Simulation summary

According to LDA, triclinic C10H6Br2AgI4N2 in P-1 (at a pressure of 3 GPa) has an average volume per atom of 14.7 Å^3/atom.

According to PET-MAD-S 1.6 (machine-learned potential), PtAuAg10 in Cm (-0.8% uniaxial strain along [010]) has an average volume per atom of 17.2 Å^3/atom.

According to MACE-MPA-0 (machine-learned potential), Ag2PbMo2O8 in R-3m has an average volume per atom of 16.3 Å^3/atom.

According to r²SCAN+D3(BJ), 1T-TaS2 in P-3m1 (+2% strain applied along the [11-20] axis) has an average volume per atom of 19.5 Å^3/atom. Measurements on unstrained TaS2 (Fmm2) find a volume of 35.06 Å³/atom (diffraction).

According to PET-OMAD-S (machine-learned potential), rhombohedral Nb7Ni6 intermetallic in R-3m (-1% strain applied along the [1-100] axis) has an average volume per atom of 14.0 Å^3/atom.

According to OFR2, tetragonal La4O3 (lanthanum oxide) in I4/mmm has an average volume per atom of 19.3 Å^3/atom.

At the PBEsol level, monoclinic In4AsSb3 in Pc shows an average volume per atom of 33.0 Å^3/atom.

According to r²SCAN+SOC, ScRh4Ga3 in R-3m has an average volume per atom of 14.1 Å^3/atom.

At the r2SCAN level, TiCoPtZn in F-43m (remark: not the ground state) shows an average volume per atom of 13.7 Å^3/atom.

According to SevenNet-0 (machine-learned potential), RuPt2AgCu4 in R-3m has an average volume per atom of 13.7 Å^3/atom.

According to HSE06, hexagonal SiO2 in P6_322 has an average volume per atom of 16.0 Å^3/atom. When SiO2 (P3221) is measured, the volume is 12.57 Å³/atom (diffraction).

At the PET-OMat-S (machine-learned potential) level, tetragonal MgTiRh4Zn2 intermetallic in P4/mmm (P4/mmm chemical order, 67% hetero-pairs) shows an average volume per atom of 14.3 Å^3/atom.

According to PET-OMat-S (machine-learned potential), tetragonal CsRbCa2Bi2 intermetallic in P4mm has an average volume per atom of 45.3 Å^3/atom.

According to r2SCAN, 8H-ZnS in P6_3mc has an average volume per atom of 19.6 Å^3/atom. In the lab, ZnS (P63mc) shows a volume of 19.71 Å³/atom (8-layer polytype, diffraction).

According to PBEsol, trigonal NaBaLaBr6 (sodium barium lanthanum bromide) in P3 (+0.5% equibiaxial strain in (0001)) has an average volume per atom of 29.8 Å^3/atom.

According to PBEsol, orthorhombic Cs2YbBrCl3 in Cmmm has an average volume per atom of 34.7 Å^3/atom.